crystal, symmetry, method, remark, result, observed
orthorhombic Pd2Al, Pnma, vdW-DF-cx, -, unit-cell edge length a 5.402 Å; unit cell dimension b 4.060 Å; lattice parameter c 7.793 Å, -
YbTe, Fm-3m, OFR2, -, unit-cell edge length a 6.176 Å, a = 6.35 Å (powder X-ray diffraction)
Sr2YNbO6, P21/c, revPBE, -, unit-cell edge length a 5.875 Å; unit cell dimension b 5.964 Å; lattice parameter c 10.193 Å; β 124.97 °, -
monoclinic NiPS3, C2/m, optB88-vdW, -, unit-cell edge length a 5.836 Å; unit cell dimension b 10.110 Å; lattice parameter c 6.598 Å; β 106.82 °, a = 5.812 Å (on the paper's own axes)
M'-YTaO4, P2/c, MS2, -, unit-cell edge length a 5.111 Å; unit cell dimension b 5.457 Å; lattice parameter c 5.296 Å; β 96.69 °, "a = 5.109, c = 5.296 Å (powder, synchrotron X-ray diffraction, on the paper's own axes)"
α-SrTa2O6, -, HSE06 hybrid DFT, -, unit-cell edge length a 11.045 Å; unit cell dimension b 7.626 Å, "a = 11.013, b = 7.632, c = 5.621 Å (diffraction, on the paper's own axes)"
cubic YNiSb, F-43m, PBE+U, -, unit-cell edge length a 6.381 Å, a = 6.312 Å (diffraction)
Ni2NbSn, Fm-3m, DFT (PBE), -, unit-cell edge length a 6.200 Å, a = 6.156 Å (diffraction)
monoclinic NiP2, -, r2SCAN+D3, D3 may have made this false, unit-cell edge length a 6.381 Å; unit cell dimension b 5.558 Å; lattice parameter c 5.575 Å; β 119.34 °, "a = 6.374, b = 5.616, c = 5.629 Å (single crystal, 100 K, single-crystal X-ray diffraction, on the paper's own axes)"
cubic LaIn3, Pm-3m, r2SCAN+D3, -, unit-cell edge length a 4.735 Å, a = 4.732 Å
beta-pyrochlore CsOs2O6, -, rev-vdW-DF2, -, unit-cell edge length a 10.191 Å, a = 10.149 Å (β-pyrochlore)
P-phase NaNbO3, -, DFT (PBE), -, unit-cell edge length a 5.570 Å; unit cell dimension b 5.651 Å; lattice parameter c 15.582 Å, "a = 3.915 Å (perovskite, on the paper's own axes)"
orthorhombic RbPSe6, Pca2_1, r2SCAN meta-GGA, -, unit-cell edge length a 12.038 Å; unit cell dimension b 6.975 Å; lattice parameter c 11.653 Å, "a = 11.776, b = 6.858, c = 11.46 Å (293 K, diffraction, on the paper's own axes)"
tetragonal PtHg2, P4/mmm, DFT (PBEsol), -, unit-cell edge length a 4.725 Å; lattice parameter c 2.927 Å, "a = 4.68, c = 2.91 Å"
rock-salt NaCl, Fm-3m, r2SCAN+D3, -, unit-cell edge length a 5.555 Å, a = 5.627 Å
Tl-2212 (Tl2Ba2CaCu2O8), -, r2SCAN+U, -, unit-cell edge length a 3.863 Å; lattice parameter c 29.902 Å, "a = 3.85, c = 29.31 Å (2212)"
NaCl-type BaTe, -, RPBE, -, unit-cell edge length a 7.168 Å, a = 7 Å (cF8)
chalcopyrite AgFeSe2, -, RPBE, -, unit-cell edge length a 6.012 Å; lattice parameter c 11.220 Å, -
antifluorite Li2Se, Fm-3m, PBE0, -, unit-cell edge length a 5.974 Å, a = 6.017 Å (antifluorite)
monoclinic GaTe, C2/m, optB88-vdW, -, unit-cell edge length a 17.569 Å; unit cell dimension b 4.155 Å; lattice parameter c 10.579 Å; β 103.84 °, "a = 17.404, b = 4.077, c = 10.456 Å (on the paper's own axes)"
hexagonal Co2Al5, P6_3/mmc, r2SCAN+D3, -, unit-cell edge length a 7.572 Å; lattice parameter c 7.482 Å, "a = 7.656, c = 7.593 Å"
NaMnF3, Pnma, r2SCAN meta-GGA, -, unit-cell edge length a 5.737 Å; unit cell dimension b 7.936 Å; lattice parameter c 5.493 Å, "a = 5.747, b = 8.004, c = 5.548 Å (diffraction, on the paper's own axes)"
orthorhombic GdNi, Cmcm, rVV10, -, unit-cell edge length a 3.778 Å; unit cell dimension b 10.364 Å; lattice parameter c 4.245 Å, "a = 3.764, b = 10.329, c = 4.242 Å (diffraction, on the paper's own axes)"
LaIr2, Fd-3m, HSE06+D3, -, unit-cell edge length a 7.561 Å, a = 7.688 Å (C15 Cu2Mg type)
orthorhombic SrZrO3, Pnma, BEEF-vdW, -, unit-cell edge length a 5.893 Å; unit cell dimension b 8.285 Å; lattice parameter c 5.846 Å, "a = 4.1 Å (perovskite, on the paper's own axes)"
α-Ta2C, -, MS2, -, unit-cell edge length a 3.094 Å; lattice parameter c 4.920 Å, "a = 3.104, c = 4.939 Å (anti-CdI2 type, neutron powder diffraction)"
matlockite-type BiOI, -, HSE06 hybrid DFT, -, unit-cell edge length a 3.985 Å; lattice parameter c 10.047 Å, "a = 3.994, c = 9.155 Å (295 K, diffraction)"
SrAl2O4, P21, r2SCANh, -, unit-cell edge length a 5.153 Å; unit cell dimension b 8.790 Å; lattice parameter c 8.429 Å; β 93.51 °, "a = 8.447, b = 8.816, c = 5.163 Å (diffraction, on the paper's own axes)"
GdVO4, I41/amd, DFT (PBE), -, unit-cell edge length a 7.278 Å; lattice parameter c 6.370 Å, "a = 7.19, c = 6.33 Å (diffraction)"
C40 VSi2, P6422, optB88-vdW, -, unit-cell edge length a 4.588 Å; lattice parameter c 6.377 Å, "a = 4.571, c = 6.372 Å"
orthorhombic LiBH4, Pnma, BLYP, it relaxed far from the starting structure, unit-cell edge length a 8.675 Å; unit cell dimension b 4.446 Å; lattice parameter c 5.896 Å, -
chalcostibite CuSbS2, Pnma, DFT (PBEsol), -, unit-cell edge length a 6.011 Å; unit cell dimension b 3.763 Å; lattice parameter c 14.143 Å, "a = 6.021, b = 3.802, c = 14.501 Å (orthorhombic chalcostibite, powder XRD, on the paper's own axes)"